Calculated properties

| compound | space group | system | method | remark | result | lab value |
|---|---|---|---|---|---|---|
| tetragonal Si<sub>2</sub>CGe | P-4m2, No. 115 | - | PBEsol | - | E<sub>f</sub> 0.28 eV/atom | - |
| hexagonal Sc<sub>2</sub>LuAlO<sub>6</sub> | P-6m2, No. 187 | - | PBEsol | - | C<sub>13</sub> 110.7 GPa; C<sub>33</sub> 257.5 GPa; C<sub>44</sub> 81.92 GPa; Hill-averaged Poisson ratio 0.332; longitudinal sound velocity v<sub>l</sub> (polycrystalline) 6.957 km/s; polycrystalline transverse sound velocity 3.490 km/s | - |
| cubic RuPd | Pm-3m, No. 221 | - | SevenNet-0 (machine-learned potential) | - | energy difference ΔE with respect to the P4/mmm phase 230.3 meV per atom | - |
| trigonal ZrNb<sub>2</sub>N<sub>3</sub> | P-3m1, No. 164 | - | PBE | - | DOS near E<sub>F</sub> (about ±0.2 eV) 0.438 states/eV per atom | - |
| Hf5Al2C3 | R-3m | - | PET-OMAD-S (machine-learned potential) | - | Hill shear modulus 96.99 GPa; E<sub>VRH</sub> 235.9 GPa; C<sub>11</sub> 280.1 GPa; C<sub>12</sub> 78.86 GPa; C<sub>13</sub> 73.87 GPa; C<sub>33</sub> 237.5 GPa | - |
| SiO2 | C2 | -1% uniaxial strain along [010] | MACE-MPA-0+D3(BJ) (machine-learned potential) | - | V/N 17.1 Å^3/atom | unstrained SiO2 (P3121): volume 12.58 Å³/atom (diffraction) |
| orthorhombic lithium metatantalate (LiTaO<sub>3</sub>) | Cmcm, No. 63 | (100)-plane biaxial strain: -3%, cell clamped out of plane | HSE06 | - | theoretical electronic band gap 5.26 eV | unstrained LiTaO3 (R3c): band gap 4.7 eV |
| Mo2ReS3Se3 | - | nanosheet, strained -1% along both in-plane axes | PW91 | - | DOS near E<sub>F</sub> (about ±0.2 eV) 0.467 states/eV per atom | - |
| trigonal ordered In<sub>0.75</sub>Ga<sub>0.25</sub>N | P3m1, No. 156 | (0001) plane strained biaxially by -0.5% | PBEsol | - | V/N 14.4 Å^3/atom | - |
| orthorhombic CdCO | I2<sub>1</sub>2<sub>1</sub>2<sub>1</sub>, No. 24 | (001) plane strained biaxially by +2% | PBEsol | - | theoretical electronic band gap 0.00 eV | - |
| rhombohedral ordered Mg<sub>0.2</sub>Zn<sub>0.8</sub>S | R3m, No. 160 | - | PBE | - | E<sub>f</sub> -0.92 eV/atom | - |
| trigonal MoRhIr<sub>2</sub> | P3m1, No. 156 | - | PBE | doubtful: it includes the strain energy of another functional's geometry | E<sub>f</sub> -0.10 eV/atom | - |
| LiBiZr2O6 | R3 | - | HSE06@PBE | - | theoretical lowest direct band-gap energy E<sub>dir</sub> 4.405 eV | - |
| SnGe3O8 | Cmmm | -4.5% uniaxial strain along [001], other dimensions held | PBE | without LO-TO splitting | highest-frequency Γ mode without LO–TO splitting 821 1/cm | - |
| trigonal SnPtSSe<sub>3</sub> | P3m1, No. 156 | - | LDA | doubtful: it includes the strain energy of another functional's geometry | E<sub>f</sub> -0.40 eV/atom | - |
| HfZr2N3 | P-3m1 | -2% biaxial strain in the (0001) plane | RPBE | - | theoretical electronic band gap 0.00 eV | - |